Simulation summary

CdC2O4 (P21/c) by HSE06 with spin-orbit coupling, on the junction's k-mesh → computed bandgap of the junction crystal including SOC 5.09 eV
In2Bi (P6_3/mmc) by r²SCAN+rVV10 → modulus of elasticity in shear 11 GPa, modulus of elasticity 30 GPa
SbAs3Te6 (Cm) by HSEsol → total magnetic moment per atom 0.00 μB per atom
Co5GaB2 (Immm) by r²SCAN → modulus of elasticity in shear 99 GPa, modulus of elasticity 256 GPa
Ag2ZrTe3 (C2/m) by HSE06 → volume 28.6 Å³/atom
Sr2NiMoO6 (I4/m) by r²SCAN+U → lowest zone-center optical phonon frequency 35 cm⁻¹
ZnSnF4 (P-1) by strained cells' levels (r²SCAN, without spin-orbit coupling) → deformation potential constant E1 for electrons 0.5 eV
La4Au3Ge (Pmm2) by r²SCAN → formation energy from the elements -0.89 eV per atom
Sc4CoPd3 (Im-3m), double counting: fixed, kelvin: 600 by r²SCAN+DMFT at 600 K with a fixed double counting, paramagnetic → charge gap of the paramagnetic DMFT solution 0.0 eV
LaAg3S3 (R-3) by phonons at Γ and the response to a field (r²SCAN) → static relative permittivity supplied to AMSET 15.0, effective polar optical phonon energy 31 meV
Zr6N5 (C2/m), (131) surface by r²SCAN → specific surface energy 1.56 J m⁻²
Pd3Te (I-4) by r²SCAN+rVV10 → formation energy from the elements -0.24 eV per atom
columbite TiO2, gap: HSE06, wavelength: 589, thickness: 500 by r²SCAN → computed Kane energy at the minimum direct band gap 0.35 eV
Ni2Mn3O8 (10-10) (P6_3mc) by r²SCAN+U+rVV10 → specific surface energy 1.55 J m⁻²
MgZn3O4 (Cm) by r²SCAN → ε∞ 3.82, lowest zone-center optical phonon frequency 102 cm⁻¹, highest zone-centre vibrational frequency including the LO shift 628 cm⁻¹
Ruddlesden–Popper Na2Gd2Ti3O10 by r²SCAN+U → volume 12.1 Å³/atom
Zn3MnFe8O16 (P-4m2) by r²SCAN+U → modulus of elasticity in shear 72 GPa, modulus of elasticity 192 GPa
Sc2Hf3N4 (P-3m1) by anisotropic Eliashberg theory in r²SCAN → Tc (anisotropic Eliashberg, r2SCAN) 1.3 K
Y3Te2 (001) (Pnma) by r²SCAN → work function Φ 3.09 eV
Sc2Ti2O7 (C2/m) by r²SCAN → ε∞ 4.28, lowest zone-center optical phonon frequency 102 cm⁻¹, highest zone-centre vibrational frequency including the LO shift 1001 cm⁻¹, mean wavenumber of the polar vibrational modes 295 cm⁻¹
GeV2O7 (Pa-3) by HSE06 → computed VBM–CBM gap 4.10 eV
CuMg2V2O8 (P2_1/c) by HSE06, on the structure from r²SCAN+U, of the electrons alone, at long wavelengths → birefringence 0.099, real part of the refractive index 1.964
Hf2GaC (10-11) (P6_3/mmc) by r²SCAN → specific surface energy 2.19 J m⁻²
Sc3Ni4As4 (Immm) by r²SCAN → volume 14.8 Å³/atom
Ruddlesden–Popper Gd2Ti2O5S2 by r²SCAN (remark: without scattering by spins) → phononic thermal conductivity κph parallel to the crystallographic a axis at 300 K from the BTE at the r2SCAN level 8.28 W/(m K), lattice thermal conductivity along the b axis at 300 K (BTE, r2SCAN) 8.28 W/(m K), c-axis phonon thermal conductivity κph at T = 300 K (Boltzmann transport equation, r²SCAN meta-GGA) 2.98 W/(m K), isotropic average of the lattice thermal conductivity tensor at 300 K without isotopic disorder (phonon Boltzmann equation, r2SCAN meta-GGA) 6.55 W/(m K), largest principal value of the r2SCAN BTE lattice thermal conductivity tensor at 300 K 8.28 W/(m K)
Mn3WO6 (R-3) by Boltzmann equation in r²SCAN+U (remark: without scattering by spins) → ratio of maximum to minimum directional lattice thermal conductivity at 300 K from the Boltzmann transport equation with r2SCAN+U 1.15, lattice thermal conductivity along the least conductive direction at 300 K (BTE, r2SCAN+U) 1.86 W/(m K), κl,avg (300 K, phonon BTE, r2SCAN+U) 2.05 W/(m K)
K2Sr2Si2O7 (P-31m) by HSE06 → computed minimum direct band gap 6.17 eV
Cu2Al (11-20) (P6_3/mmc) by r²SCAN → work function Φ 4.82 eV
Ni3TeO6 (R3) by r²SCAN → computed minimum direct band gap 1.77 eV; vs experimental value: optical gap = 2.6 eV (roughly, the onset of strong interband transitions, at 4.2 and 300 K, from optical transmittance, on a single crystal)
RbV3O8 (001) (P2_1/m) by r²SCAN → valence band maximum below the vacuum level 6.07 eV
PbSn4Te5 (114) (I4/mmm) by r²SCAN+rVV10 → specific surface energy 0.36 J m⁻²
Li3Ta4O12 (P1) by r²SCAN, with HSE06's ε∞ → static relative permittivity 42.4